First-principles data

With DFT (PBEsol), we obtain for Ba2Pd3AgIn4 [C222] a DOS near EF (about ±0.4 eV) of 0.581 states/eV per atom.
Calculations on MgIn2SnO6 [R3] with DFT-LDA yield a cell volume per atom of 11.6 Å³/atom.
With r2SCAN meta-GGA, we obtain for Pt2AuCu3Pd2 [Fmmm] a mass density of 14.44 g/cm³, a mean distance to the closest neighbouring atom of 2.705 Å, a lattice parameter a of 7.541 Å, a b of 7.759 Å, a lattice parameter c of 7.788 Å and a mean nearest-neighbour (NN) distance of copper for a coordination number of 12 of 2.721 Å.
Calculations on Zn2ZrSn3O10 [Cm] with SevenNet-0 (machine-learned potential) yield a bulk modulus B0 of 137 GPa.
With HSE06 hybrid DFT, we obtain for a (10-10) film of Pd2Ga2Al (about 11 Å thick (on the ordered crystal's own axes), with Tl for the outermost Ga) a calculated band gap of 0.00 eV.
With DFT (PBEsol), we obtain for a (001) slab of TaCuGe [Pnma] (7.4 Å thick) a calculated band gap of 0.00 eV.
With HSE06 hybrid DFT, we obtain for a (110) thin film of Sc5GeS4 (around 12 Å thick, {210} surface in the parent cubic setting, substitutional Lu on the outermost Sc sites) a calculated band gap of 0.00 eV.
Calculations on FrAsH [C2/m] with OFR2 yield a CBM effective mass of 0.34 mₑ.
Calculations on a neutral missing cobalt atom (v(Co)) in Ti5Co [P6_3/mmc] (Ti-rich environment, 36 atoms per supercell) with MS0 (remark: doubtful: it includes the strain energy of another functional's geometry) yield a defect formation energy of 1.27 eV.
With DFT (PBEsol), we obtain for the (010) surface of Ca2Cu2Sn [C2/c] (11.2 Å film) a DOS near EF (about ±0.2 eV) of 0.404 states/eV per atom.
With r2SCAN+D3(BJ), we obtain for an atomically thin sheet of ordered SnS1.5Te0.5 [Pmc2_1] (thickness 1 layer) (remark: doubtful) an EA of 5.64 eV.
Calculations on P substituting for S (next to 1 Mo and 2 W) in SnW2MoS8 [Pmm2] (1 in 16) with rVV10 yield a DOS near EF (about ±0.4 eV) of 0.312 states/eV per atom.
Calculations on a neutral In-on-La antisite in La3RhIn3Si2 [P31m] (27-atom cell) with HSE06 hybrid DFT (remark: doubtful: the average over energy may be far from the value at the Fermi level itself, and can even change the other way) yield a DOS near EF (about ±0.4 eV) of 0.303 states/eV per atom.
With HSE06 hybrid DFT, we obtain for a zinc dopant on an aluminum site (Zn(Al)) in La2Ni4AlP3 [P-4m2] (site fraction 1/4) an energy of substitution of 0.55 eV.
Calculations on MgVCo2 [P4/mmm] with DFT-LDA yield a net magnetic moment μ of 0.24 μ_B/atom.
With BEEF-vdW, we obtain for a neutral germanium-on-silicon antisite defect (Ge(Si)) (site 2 of 3) in ordered CoNiSi1.5Ge2.5 [Cm] (supercell of 36 atoms) a DOS near EF (about ±0.4 eV) of 0.298 states/eV per atom.
Calculations on Ti2Ni2AlBi [I-42d] with r2SCAN meta-GGA yield an elastic stiffness constant C33 of 225.2 GPa, an elastic stiffness constant C44 of 71.57 GPa, a Hill-averaged Poisson ratio of 0.258, a polycrystalline longitudinal elastic wave velocity vl of 5.535 km/s, a vt (polycrystal) of 3.159 km/s and a Debye characteristic temperature from elastic data of 407.6 K.
With r2SCAN+SOC, we obtain for a tin dopant on a bismuth site (Sn(Bi)) in Na2Li2CaBi2 [R-3m] (site fraction 1/8) an energy of substitution of 1.02 eV.
Calculations on C40 tantalum disilicide [P6_422] with DFT (PBEsol) yield a cell volume per atom of 14.3 Å³/atom. As measured, it has a volume of 14.47 Å³/atom (diffraction).
Calculations on a (100) slab of Sr2CdSb2 [Cmc2_1] (4.7 Å thick) with HSE06 hybrid DFT yield an ionization potential (IP) of 4.18 eV.
With r2SCAN meta-GGA, we obtain for Sb substituting for Bi in Pd2AuBi [Fm-3m] (1 in 8) an energy of substitution of -0.41 eV.
Calculations on a scandium dopant on an yttrium site (Sc(Y)) in MgYAu4Zn2 [R-3m] (site fraction 1/4) with DFT (PBEsol) yield a DOS near EF (about ±0.4 eV) of 0.345 states/eV per atom.
With DFT (PBEsol), we obtain for AgSbSe [Pnma] a reflectance R at λ = 589 nm of 39.08 %, a refractive index at 589 nm of 3.521, a k (589 nm) of 1.637, a refractive index at 193 nm of 1.582 and a k (193 nm) of 2.031.
Calculations on a neutral missing arsenic atom (v(As)) in ZrNbCAs [P-3m1] (supercell of 32 atoms) with DFT (PBEsol) yield a DOS near EF (about ±0.4 eV) of 0.312 states/eV per atom.